First-principles data

Compound; Symmetry; System; Functional; Remark; Result; measured
rhombohedral Ba2LaO6Ta; #148; Ba-site Mg, 12.5% Mg doping; DSH; -; "calculated largest eigenvalue gap in the neighborhood of the Fermi level 6.313 eV; calculated energy of the lowest unoccupied state relative to the highest occupied state 6.313 eV"; -
Mg11MnB4N12; I4/mmm; middle pair; revPBE0; -; "calculated largest eigenvalue gap in the neighborhood of the Fermi level 2.125 eV; calculated energy of the lowest unoccupied state relative to the highest occupied state 2.125 eV; total magnetic moment per cell 10 μB; highest spin moment of any atom 4.112 μB"; -
monoclinic NbO4Sc; #12; Sc-site Cd, 1 out of 6; HSE06 hybrid DFT; -; "calculated largest eigenvalue gap in the neighborhood of the Fermi level 3.501 eV; calculated energy of the lowest unoccupied state relative to the highest occupied state 1.368 eV; total magnetic moment per cell 1 μB; highest spin moment of any atom 0.722 μB"; NbO4Sc (P2/c): optical gap 4.8 eV (from a fit with excitons, not a Tauc plot, at room temperature, by diffuse reflectance, on a powder)
hexagonal BaPdTe; #187; -; HSE06 hybrid DFT; -; "calculated largest eigenvalue gap in the neighborhood of the Fermi level 0.604 eV; calculated energy of the lowest unoccupied state relative to the highest occupied state 0.604 eV"; -
CaBiS2Br; C2/m; As substituting for S (4-fold site), 1 in 12; r2SCAN meta-GGA; -; "calculated largest eigenvalue gap in the neighborhood of the Fermi level 1.117 eV; calculated energy of the lowest unoccupied state relative to the highest occupied state 0.865 eV"; -
MoIn2SbO8; Cmmm; neutral O vacancy (next to 2 In and 1 Sb), 24-atom cell; B3PW91; "not the ground state; doubtful"; calculated largest eigenvalue gap in the neighborhood of the Fermi level 1.305 eV; -
hexagonal H6HfK2; #189; -; DD-PBE0; -; "calculated largest eigenvalue gap in the neighborhood of the Fermi level 5.859 eV; calculated energy of the lowest unoccupied state relative to the highest occupied state 5.859 eV"; -
orthorhombic Cd3S3Se2Zn2; #44; -; HSE06 hybrid DFT; -; "calculated largest eigenvalue gap in the neighborhood of the Fermi level 1.945 eV; calculated energy of the lowest unoccupied state relative to the highest occupied state 1.945 eV"; -
monoclinic Al3AsGaP3; #6; -; revTPSS; -; "calculated largest eigenvalue gap in the neighborhood of the Fermi level 1.339 eV; calculated energy of the lowest unoccupied state relative to the highest occupied state 1.339 eV"; -
rhombohedral O6PbSc2Zr; #146; neutral Pb self-interstitial, supercell of 30 atoms; HSE06 hybrid DFT; -; "calculated largest eigenvalue gap in the neighborhood of the Fermi level 1.001 eV; calculated energy of the lowest unoccupied state relative to the highest occupied state 0.778 eV"; -
rhombohedral F2HLi; #166; neutral H monovacancy, supercell of 32 atoms; PBEsol0; -; "calculated largest eigenvalue gap in the neighborhood of the Fermi level 6.443 eV; calculated energy of the lowest unoccupied state relative to the highest occupied state 4.742 eV; total magnetic moment per cell 1 μB; highest spin moment of any atom 0.460 μB"; -
Na3POS3; Cmc21; neutral P interstitial, 32-atom cell; GW (G0W0@r2SCAN); -; "calculated largest eigenvalue gap in the neighborhood of the Fermi level 2.668 eV; calculated energy of the lowest unoccupied state relative to the highest occupied state 2.668 eV"; -
monoclinic BaO6V2; #12; O-site N (site 2 of 3), 1 out of 36; CAM-B3LYP; doubtful; calculated largest eigenvalue gap in the neighborhood of the Fermi level 5.892 eV; -
nevskite (BiSe); -; -; HSE06+D3(BJ); -; "calculated largest eigenvalue gap in the neighborhood of the Fermi level 0.222 eV; calculated energy of the lowest unoccupied state relative to the highest occupied state 0.222 eV"; -
rhombohedral Cl3RhTe6; #167; -; HSE06+D3(BJ); -; "calculated largest eigenvalue gap in the neighborhood of the Fermi level 1.692 eV; calculated energy of the lowest unoccupied state relative to the highest occupied state 1.692 eV"; -
tetragonal ordered CdS0.75Se0.25; #115; -; HSE06 hybrid DFT; -; "calculated largest eigenvalue gap in the neighborhood of the Fermi level 1.901 eV; calculated energy of the lowest unoccupied state relative to the highest occupied state 1.901 eV"; -
orthorhombic Ca2Ga2O5; #46; Ca-site Mn, 1 out of 8; r2SCAN+rVV10; -; "calculated largest eigenvalue gap in the neighborhood of the Fermi level 2.034 eV; calculated energy of the lowest unoccupied state relative to the highest occupied state 2.034 eV"; -
perovskite GaO3Y; #62; Y-site Ba, 1 out of 8; DD-r2SCANH; -; "calculated largest eigenvalue gap in the neighborhood of the Fermi level 4.989 eV; calculated energy of the lowest unoccupied state relative to the highest occupied state 0.957 eV; total magnetic moment per cell 1 μB; highest spin moment of any atom 0.303 μB"; -
MgO3Si perovskite; -; -; TM; -; "calculated largest eigenvalue gap in the neighborhood of the Fermi level 6.002 eV; calculated energy of the lowest unoccupied state relative to the highest occupied state 6.002 eV"; MgO3Si (enstatite, Pbca): band gap 8.8 eV (300 K, normal-incidence specular reflectance)
TlOCl; -; Br substituting for Cl in a sheet, 1 in 8; HSEsol; -; "calculated largest eigenvalue gap in the neighborhood of the Fermi level 2.196 eV; calculated energy of the lowest unoccupied state relative to the highest occupied state 2.196 eV"; -
montebrasite (AlHLiO5P); -; neutral Li on the Al site (site 1 of 2), supercell of 36 atoms; HSE06 hybrid DFT; -; "calculated largest eigenvalue gap in the neighborhood of the Fermi level 7.024 eV; calculated energy of the lowest unoccupied state relative to the highest occupied state 0.205 eV; total magnetic moment per cell 2 μB; highest spin moment of any atom 0.346 μB"; -
monoclinic Pb8S3Se3Te2; #6; neutral interstitial F, supercell of 32 atoms; SG4; doubtful: the cells may differ in a second way, such as a distortion that only some of them made, so their differences needn't come from the stated change; "calculated largest eigenvalue gap in the neighborhood of the Fermi level 0.446 eV; calculated energy of the lowest unoccupied state relative to the highest occupied state 0.000 eV"; -
trigonal Ga6S3Se2Te; #156; -; r2SCAN0; -; "calculated largest eigenvalue gap in the neighborhood of the Fermi level 1.877 eV; calculated energy of the lowest unoccupied state relative to the highest occupied state 1.877 eV"; -
monoclinic Pb7Se3Te4; #8; neutral Se monovacancy (site 2 of 3), supercell of 42 atoms; r2SCAN meta-GGA; -; "calculated largest eigenvalue gap in the neighborhood of the Fermi level 0.699 eV; calculated energy of the lowest unoccupied state relative to the highest occupied state 0.699 eV"; -